DFT results

According to HSE06@PBE, Sn$_{3}$S$_{2}$Se$_{4}$ in Cm has a calculated smallest direct gap of 1.491 eV. At the DFT-PBEsol level, CaMg$_{2}$Bi$_{2}$(0001) surface in P$\bar{3}$m1 (7.6-Å-thick slab) shows a calculated smallest direct gap of 0.676 eV. According to HSE06@PBE, the (11-20) surface of BaSrF4 in R-3m (4.3 Å film) has a calculated smallest direct gap of 7.718 eV. At the HSEsol level, Sc$_{4}$AlInN$_{6}$(010) surface in C2/m (14.0-Å-thick slab) shows a calculated smallest direct gap of 1.611 eV. At the DFT-PBE level, a 2D sheet of β-GaS in P6$_{3}$/mmc (N = 2 layers) shows a calculated smallest direct gap of 2.206 eV. As measured, bulk GaS (P63/mmc) has a smallest direct gap of 3.05 eV. According to BLYP, a (110)-oriented antifluorite K2PtCl6 surface (6.9 Å film) has a calculated smallest direct gap of 2.083 eV. According to DFT-HSE06, the (110) surface of Ge2N2O in Imm2 (5.9 Å film) has a calculated smallest direct gap of 3.004 eV. According to DFT-PBE, rock-salt SrTe in Fm-3m has a calculated smallest direct gap of 2.420 eV. In the lab, SrTe (Fm-3m) shows a smallest direct gap of 3.6 eV (optical spectroscopy). According to DFT-PBE, Ga$_{5}$P$_{2}$As$_{2}$Sb(100) surface in I$\bar{4}$m2 (4.0-Å-thick slab) has a calculated smallest direct gap of 0.784 eV. At the DFT-PBE level, InScO$_{3}$(11$\bar{2}$0) surface in R3c (5.5-Å-thick slab) shows a calculated smallest direct gap of 1.937 eV. According to AM05, AgAsO$_{2}$(001) surface in C2 (18.9-Å-thick slab) has a calculated smallest direct gap of 2.488 eV. At the PW91 level, the (010) surface of Au2O3 in Fdd2 (13.0 Å film) shows a calculated smallest direct gap of 0.221 eV. At the DFT-HSE06 level, MgPbO$_{3}$(11$\bar{2}$0) surface in R3c (8.1-Å-thick slab) shows a calculated smallest direct gap of 2.163 eV. At the PBEsol+D3(BJ) level, BiInSe3 in R3m shows a calculated smallest direct gap of 0.751 eV. At the HSE06@PBE level, Zn$_{2}$SeTe in P3m1 shows a calculated smallest direct gap of 1.364 eV. In experiments on ZnSe0.5Te0.5 (alloy, F-43m), the band gap is 2.3 eV. At the DFT-PBE level, Lu2Si2O7 in C2/m shows a calculated smallest direct gap of 4.639 eV. In experiments on it, the optical gap is 7.15 eV (10 K, exciton peak in synchrotron VUV luminescence excitation). According to optB88-vdW, Ga$_{2}$TeSe in P3m1 has a calculated smallest direct gap of 0.293 eV. In the lab, GaTe0.5Se0.5 (alloy, monoclinic, C2/m) shows a band gap of 1.8 eV (nanostructure, photoluminescence). According to vdW-DF-cx, MgTe in P6$_{3}$mc has a calculated smallest direct gap of 2.546 eV. When MgTe (F-43m) is measured, the band gap is 3.6 eV. At the PBE0@PBE level, ferroelectric LiNbO$_{3}$(11$\bar{2}$0) surface in R3c (5.1-Å-thick slab) shows a calculated smallest direct gap of 6.219 eV. Experimentally, bulk LiNbO3 (R3c) has a smallest direct gap of 3.9 eV (single crystal, 298 K, direct transition). At the PBE+D3(BJ) level, Sb$_{2}$SeTe$_{2}$ in R3m shows a calculated smallest direct gap of 0.196 eV. Experimentally, Sb2SeTe2 (alloy, R-3m) has a band gap of 0.38 eV (4.2 K, infrared transmission). At the PBE+D3(BJ) level, a 2D sheet of 3R-MoSe$_{2}$ in R3m (N = 3 layers) shows a calculated smallest direct gap of 1.397 eV. When bulk MoSe2 (2H, P63/mmc) is measured, the smallest direct gap is 1.6 eV. According to DFT (LDA), K$_{2}$PtH$_{4}$(100) surface in I4/mmm (8.5-Å-thick slab) has a calculated smallest direct gap of 2.604 eV. At the HSE06@PBE level, the (001) surface of Mg2ZnO3 in Immm (13.6 Å film) shows a calculated smallest direct gap of 3.067 eV. At the DFT-PBEsol level, Ga$_{5}$P$_{2}$As$_{3}$(100) surface in Imm2 (5.9-Å-thick slab) shows a calculated smallest direct gap of 0.458 eV. When bulk GaAs0.6P0.4 (alloy, F-43m) is measured, the band gap is 1.91 eV (300 K). At the HSE06@PBE level, HT-clinoenstatite MgSiO$_{3}$ shows a calculated smallest direct gap of 6.761 eV. In experiments on MgSiO3 (enstatite, Pbca), the band gap is 8.8 eV (300 K, normal-incidence specular reflectance). According to DFT (LDA), a 2D sheet of InTe in P6$_{3}$/mmc (N = 2 layers) has a calculated smallest direct gap of 0.944 eV. When InTe (P63/mmc) is measured, the band gap is 1.8 eV (film, 2 layers, scanning tunnelling spectroscopy). At the PBE+D3(BJ) level, Bi2Te3 in R-3m shows a calculated smallest direct gap of 0.254 eV. In the lab, Bi2Te3 (R-3m) shows a smallest direct gap of 0.18 eV. At the vdW-DF level, Sc$_{2}$AlN$_{3}$ in P$\bar{3}$m1 shows a calculated smallest direct gap of 1.950 eV. According to HSE06@PBE, a sheet of H2CdO2 in P-3m1 (1 layer) has a calculated smallest direct gap of 3.899 eV. According to DFT-HSE06, the (100) surface of PbSnS2 in C2/m (8.2 Å film) has a calculated smallest direct gap of 1.568 eV. At the r2SCAN+D3(BJ) level, a 2D sheet of As$_{2}$SSe$_{2}$ in Cm (layer count 1) shows a calculated smallest direct gap of 1.303 eV. According to TPSS, NbN(110) surface in I4$_{1}$md (5.1-Å-thick slab) has a calculated smallest direct gap of 0.333 eV.